Computed values

We ran DFT-PBE on PdRuOs4 in Cmme, orthorhombic and found that its average volume per atom is 15 A^3/atom. When Ga2TaNbN4 in P-6m2 (P-6m2 order with 20% unlike pairs) is calculated with DFT-PBE, the average volume per atom is 10 A^3/atom. We ran DFT (LDA) on Ba2ZrPbO6 in I4/m, tetragonal and found that its average volume per atom is 15 A^3/atom. We ran DFT-PBE on YSc2InN4 in P4/mmm, tetragonal and found that its average volume per atom is 13 A^3/atom. We ran SevenNet-0 (machine-learned potential) on Rb2Sn2O5 in P4/mmm, tetragonal (ε_[100] = +2.4%, uniaxial) and found that its average volume per atom is 17 A^3/atom. We ran PET-OMAD-S (machine-learned potential) on rubidium aluminate in Fd-3m, cubic (-1.6% (111) biaxial strain) and found that its average volume per atom is 16 A^3/atom. As measured, unstrained RbAlO2 (Fd-3m) has a volume of 15.47 Å³/atom (diffraction). When 10H-zinc(II) sulfide is calculated with PET-OMat-S (machine-learned potential), the average volume per atom is 20 A^3/atom. Experiment gives ZnS (P63mc) a volume of 19.76 Å³/atom (10-layer polytype, diffraction). When LaLuAl2O6 in I-42m, tetragonal is calculated with DFT-PBE, the average volume per atom is 11 A^3/atom. We ran DFT-PBEsol on ZrRuN2 in R-3m, rhombohedral and found that its average volume per atom is 10 A^3/atom. We ran SevenNet-l3i5 (machine-learned potential) on double perovskite ScPb2SbO6 (-0.5% (111) biaxial strain) (remark: doubtful: the cells may differ in a second way, such as a distortion that only some of them made, so their differences needn't come from the stated change) and found that its average volume per atom is 14 A^3/atom. We ran PET-OMAD-S (machine-learned potential) on GaAl2Sb3 in P3m1, trigonal (ε_[0001] = +2.4%, uniaxial) and found that its average volume per atom is 29 A^3/atom. We ran PBE+D3(BJ) on WPBr in P-6m2, hexagonal and found that its average volume per atom is 18 A^3/atom.